DFT results

We ran DFT (r2SCAN) on In3Ga2PSb4 (space group Imm2) and found that its length of lattice vector a is 4.412 Å, its cell length b is 4.426 Å, its c-axis lattice parameter is 31.37 Å, its crystal density is 5.431 g/cm3 and its mean nearest-neighbor separation is 2.684 Å. When HgZn3Se4 (space group P-4m2) is calculated with DFT (r2SCAN), the hole effective mass m$_{h}$* harmonically averaged over directions is 0.223 m₀, the shear modulus (VRH average) is 24.62 GPa, the E$_{Hill}$ is 65.15 GPa, the c$_{11}$ is 100.8 GPa and the c$_{12}$ is 30.38 GPa. We ran PBEsol+SOC on YbCoIn$_{5}$ (space group P4/mmm) (remark: 4f levels left out) and found that its calculated energy band gap is 0.00 eV. In the lab, it shows a band gap of 0 eV (a metal, no gap). When ZrPd (space group P4/nmm) is calculated with DFT (r2SCAN), the c$_{13}$ is 99.72 GPa, the c$_{33}$ is 198.0 GPa, the c$_{44}$ is 59.93 GPa, the Voigt-Reuss-Hill Poisson ratio ν$_{VRH}$ is 0.333, the polycrystalline longitudinal sound velocity is 4.717 km s⁻¹ and the polycrystalline transverse sound velocity is 2.361 km s⁻¹. When RbUO$_{3}$Cl (space group P2$_{1}$/m) (+3% uniaxial strain along [100]) is calculated with DFT (r2SCAN), the strain-induced change in total energy is 2.362 meV/atom and the applied uniaxial stress (σ > 0 for tension) is 1.171 GPa. We ran MS1 on TiSnPtSe$_{6}$ (space group P3m1) (remark: doubtful: it includes the strain energy of another functional's geometry) and found that its formation energy per atom is -0.61 eV atom⁻¹. We ran r2SCAN+D3(BJ)-ATM on Ba2Si3O8 (space group P21) (-1.5% biaxial strain in the (001) plane) (remark: doubtful) and found that its hole effective mass m$_{h}$* harmonically averaged over directions is 5.348 m₀. We ran DFT-PBEsol on Rh$_{2}$Al$_{2}$Sn (space group P$\bar{3}$m1) and found that its min. optical phonon freq. at Γ (imag. as negative) is 122.0 cm-1. We ran HSE06+D3 on C$_{6}$H$_{9}$NO$_{4}$S (space group P2$_{1}$/c) and found that its calculated E$_{g}$^dir is 4.939 eV. We ran PET-MAD-S 1.6+D3(BJ) (machine-learned potential) on LuInCl$_{6}$ (space group C2/m) and found that its formation energy per atom is -2.04 eV atom⁻¹. When Pb$_{2}$Mg$_{2}$SSe$_{3}$ (space group P4mm) (at 6 GPa) is calculated with DFT (r2SCAN) (remark: doubtful), the electron effective mass m* is 0.32 m₀. We ran DD-RSH-CAM on monoclinic aluminum orthoniobate (space group C2/m) (+1.5% shear strain between [100] and [010]) and found that its calculated energy band gap is 6.81 eV. We ran DFT (r2SCAN) on K2CrCl2Br2 (space group I4/mmm) and found that its formation energy per atom is -1.80 eV atom⁻¹. When Ta$_{2}$AgCo$_{3}$Ni$_{2}$ (space group Cmmm) is calculated with hybrid DFT (HSE06), the formation energy per atom is 0.20 eV atom⁻¹. When ZnSnH6 (space group R-3) is calculated with DFT-PBEsol, the V/N is 11.7 Å³/atom. We ran DFT-PBEsol on Sc$_{2}$AuSi$_{3}$ (space group P$\bar{6}$m2) and found that its V/N is 16.7 Å³/atom. We ran HSE12s on YNbSe$_{4}$ (space group I4$_{1}$/a) (at 2 GPa) and found that its calculated E$_{g}$^dir is 1.063 eV. When LiIr$_{2}$CuO$_{6}$ (space group R3) is calculated with RPA@r2SCAN (remark: doubtful: it includes the strain energy of another functional's geometry), the formation energy per atom is -0.87 eV atom⁻¹. When Ni2CoPb (space group F-43m) is calculated with MGGAC, the net magnetic moment μ is 0.55 μB per atom. We ran DFT-PBEsol on Hf$_{2}$ZrGeO$_{8}$ (space group Cmmm) and found that its K$_{0}$ is 222 GPa. When neodymium copper oxide (space group I4/mmm) (at 4.5 GPa) is calculated with DFT-PBEsol, the electronic density of states near the Fermi level (within about 0.2 eV) is 1.660 states/eV per atom, the electron spin polarization in an energy window around E$_{F}$ is 95.50 % and the maximum site-projected spin moment is 2.703 Bohr magnetons. As measured, Nd2CuO4 (I4/mmm) at ambient pressure has an ordered moment of 1.3 μB (for Nd, 0.4 K, neutron diffraction). When manganese diboride (space group P6/mmm) (+2.4% uniaxial strain along [0001], other dimensions held) is calculated with DFT (LDA), the electronic density of states near the Fermi level (within about 0.4 eV) is 0.315 states/eV per atom, the maximum site-projected spin moment is 2.001 Bohr magnetons, the MAE per atom (> 0 for easy axis) is -0.030 meV/atom, the volumetric magnetocrystalline anisotropy K$_{mc}$ (positive for easy axis, negative for easy plane) is -0.664 MJ/m³, the M$_{orb}$ for the most magnetic atomic species is 0.006 Bohr magnetons and the strain-induced change in total energy is 4.619 meV/atom. In the lab, unstrained MnB2 (P6/mmm) shows an ordered moment of 2.6 μB (powder, for Mn, neutron diffraction). We ran HSE06+D3 on In$_{3}$GaSe$_{3}$S (space group Cm) (+1% biaxial strain in the (100) plane) and found that its length of lattice vector a is 16.90 Å, its cell length b is 3.953 Å, its c-axis lattice parameter is 6.863 Å, its crystal density is 4.989 g/cm3, its mean nearest-neighbor separation is 2.536 Å and its distance from selenium to the closest atom in its first coordination shell is 2.468 Å. When vanadium digermanide (space group P6$_{2}$22) is calculated with WC, the electronic density of states near the Fermi level (within about 0.2 eV) is 0.636 states/eV per atom.